Calculated properties

crystal; symmetry; measured; method; remark; result
Ti₃Fe₄Zn; Im3̄m, cubic; -; r2SCAN; -; "largest atomic moment 2.23 μB; magnetisation 0.45 T; size of the spin polarisation at Fermi level 11 %"
MnFe2P; Fm-3m; -; r2SCAN; -; "largest atomic moment 2.87 μB; magnetisation 0.00 T; size of the spin polarisation at Fermi level 0.0 %; lead of parallel spins over the best other order -7 meV per magnetic atom"
CaCu5-type ThFe₅; -; -; r2SCAN; -; "largest atomic moment 2.69 μB; magnetisation 1.47 T; size of the spin polarisation at Fermi level 59 %; lead of parallel spins over the best other order 132.1 meV per magnetic atom"
Ba₂IrO₄; I4/mmm, tetragonal; ordered moment 0.34 μB (for Ir, muon spin rotation); r2SCAN; the magnetic order is undecided; "largest atomic moment 0.40 μB; magnetisation 0.09 T; size of the spin polarisation at Fermi level 33 %; lead of parallel spins over the best other order 0.0 meV per magnetic atom"
Ba₂NiTiO₅; P6₃/mmc, hexagonal; -; r2SCAN+rVV10; -; "largest atomic moment 1.56 μB; magnetisation 0.00 T; lead of parallel spins over the best other order -155 meV per magnetic atom"
Sc₂NH; P3m1, trigonal; -; r2SCAN; -; "largest atomic moment 0.13 μB; magnetisation 0.16 T; size of the spin polarisation at Fermi level 12 %"
TlCrS₂; R3̄m, rhombohedral; TlCrS2 (phase not stated): saturation moment per atom 0.497 μB (powder, 3 K); r2SCAN; the magnetic order is undecided; "largest atomic moment 2.83 μB; magnetisation 0.42 T; lead of parallel spins over the best other order 2 meV per magnetic atom"
PaTe; Pm3̄m, cubic; -; r2SCAN+rVV10; -; "largest atomic moment 1.14 μB; magnetisation 0.00 T; size of the spin polarisation at Fermi level 0.0 %; lead of parallel spins over the best other order -33 meV per magnetic atom"
Mg₂MnRh₅B₂; P4/mbm, tetragonal; -; r2SCAN; -; "largest atomic moment 3.84 μB; magnetisation 0.00 T; size of the spin polarisation at Fermi level 0.0 %; lead of parallel spins over the best other order -80 meV per magnetic atom"
Ca₂ScSi₂; P4/mbm, tetragonal; -; r2SCAN; -; "largest atomic moment 0.18 μB; magnetisation 0.00 T; size of the spin polarisation at Fermi level 0.0 %; lead of parallel spins over the best other order -1 meV per magnetic atom"
Ti₂VIr₂B₂; Cmmm, orthorhombic; -; r2SCAN; -; "largest atomic moment 1.04 μB; magnetisation 0.00 T; size of the spin polarisation at Fermi level 0.0 %; lead of parallel spins over the best other order -15 meV per magnetic atom"
Li₄FeSb₂; P4₂22, tetragonal; -; r2SCAN; -; "largest atomic moment 3.11 μB; magnetisation 0.00 T; lead of parallel spins over the best other order -138 meV per magnetic atom"